Simulation summary

[r2SCAN] Ga3AlP3Sb [Pmm2]: atomic volume = 22 Å³ per atom
[r2SCAN] trigonal AlBN2 [P3m1, #156]: calculated VBM–CBM gap = 4.6 eV
[PBEsol] CaMg3H8 [Immm], at 4.5 GPa: atomic volume = 10 Å³ per atom
[PBEsol] Sn3SO6, 2D sheet: mean distance to the closest neighbouring atom = 1.856 Å, separation of the outermost nuclei along the surface normal = 6.521 Å, unit-cell parameter a = 5.524 Å, b = 6.970 Å, mean radius of the first coordination shell around the tin site = 2.395 Å
[EAM (force field)] trigonal CoAuAl [P3m1, #156] (remark: doubtful: it relaxed to a cell whose proportions differ from the given one's by over 8%): atomic volume = 15 Å³ per atom
[PBEsol] Ca3CTe [Pm-3m], -2.25% uniaxial strain along [001], other dimensions held: frequency of the lowest Γ-point optical mode (negative values denote imaginary frequencies) = 80.56 cm-1
[HSE06@PBE] Mo4S5Se3 [P3m1], +1% biaxial strain in the (0001) plane: calculated minimum direct band gap = 1.280 eV
[LDA (VWN)] tetragonal ordered Ga0.25Sc0.75N [P4/mmm, #123]: calculated VBM–CBM gap = 0.2 eV
[PBEsol] orthorhombic BAl3As4 [Amm2, #38], Imm2 ordering: atomic volume = 21 Å³ per atom
[PBE] orthorhombic SiCO4 [C2221, #20], 10 GPa: m_e* = 0.65 m_0
[PET-MAD-S 1.6 (machine-learned potential)] Cd3Zn3S4Se2 [P3m1], -2% biaxial strain in the (0001) plane: atomic volume = 23 Å³ per atom
[LDA] tetragonal Th2N2Se [I4/mmm, #139] (remark: without LO-TO splitting): highest-frequency Γ mode without LO–TO splitting = 580 cm-1
[r2SCAN] trigonal HfZr3CN3 [P3m1, #156], +0.75% shear, axes [1-100] and [0001]: mean distance to the closest neighbouring atom = 2.274 Å, shortest Zr–neighbor distance in the first coordination shell = 2.276 Å, longest Zr bond length in the first coordination shell = 2.374 Å
[PBEsol] orthorhombic Pd5CoGe3 [Amm2, #38]: electronic DOS in a window of about ±0.2 eV centered on the Fermi energy = 0.500 states/eV per atom
[PBE+D3(BJ)] orthorhombic SrH4O3 [Pmc21, #26]: calculated VBM–CBM gap = 4.5 eV
[MACE-MPA-0+D3(BJ) (machine-learned potential)] In2PAs [Pmn21]: configurational energy (I-42d ordering taken as zero) = 5.878 meV per atom
[PBE] NiAs-type CrSb [P63/mmc, #194], ε_[11-20] = +1%, uniaxial: atomic volume = 21 Å³ per atom; vs experimental value: unstrained CrSb (P63/mmc): volume 19.88 Å³/atom (diffraction)
[PBE0@PBE] In2Ga3B3N8 [Pm]: calculated minimum direct band gap = 2.223 eV
[r2SCAN] Sc2SeTe2, 2D sheet: calculated minimum direct band gap = 1.335 eV
[PET-OMat-S (machine-learned potential)] orthorhombic Pb3HfNb2O9 [Cmmm, #65], biaxially strained by -1% in the (001) plane: atomic volume = 14 Å³ per atom
[MACE-MPA-0 (machine-learned potential)] trigonal ordered MgS0.25Se0.25Te0.5 [P3m1, #156]: enthalpy of formation = -1.1 eV per atom
[HSE06@PBE] rhombohedral ordered Rb0.5Na0.5O4Br [R3m, #160]: calculated VBM–CBM gap = 4.4 eV
[r2SCAN] YSc2InN4 [I-4m2] (remark: without LO-TO splitting): highest-frequency Γ mode without LO–TO splitting = 521 cm-1
[SevenNet-0+D3(BJ) (machine-learned potential)] rhombohedral LaBiAl2O6 [R32, #155]: atomic volume = 11 Å³ per atom
[revPBE] tetragonal W2MoO9 [P4/mmm, #123]: electronic DOS in a window of about ±0.4 eV centered on the Fermi energy = 0.086 states/eV per atom
[r2SCAN] cubic Gd3YNi4Sb4 [P-43m, #215], 12 GPa: orientationally averaged effective hole mass (harmonic average) = 0.235 m_0, maximum site-projected spin moment = 6.994 μ_B
[MS2] orthorhombic TiO2 [Pnma, #62] (remark: doubtful: it includes the strain energy of another functional's geometry): enthalpy of formation = -3.1 eV per atom; vs experimental value: TiO2 (phase not stated): formation enthalpy -909 kJ/mol (298 K)
[non-SCC DFTB (tight binding)] β-quartz SiO2, ε_[1-100] = -2.4%, uniaxial: atomic volume = 13 Å³ per atom; vs experimental value: unstrained SiO2 (P6222): volume 13.23 Å³/atom (diffraction)
[PBE] hcp Ni [P63/mmc, #194] (remark: doubtful): average band velocity magnitude at E_F = 2.191 10⁵ m/s
[rev-vdW-DF2] trigonal CdGe2HfO5 [P3m1, #156], lattice fixed to that of ZnGe2HfO5: electronic DOS in a window of about ±0.2 eV centered on the Fermi energy = 0.140 states/eV per atom
[PBEsol] triclinic ordered MgSn0.25Ge0.25Si0.5N2 [P1, #1], ε_[001] = -1%, uniaxial: atomic volume = 12 Å³ per atom
[PET-OMat-S (machine-learned potential)] orthorhombic ordered Mo0.5W0.5N [Imm2, #44]: atomic volume = 10 Å³ per atom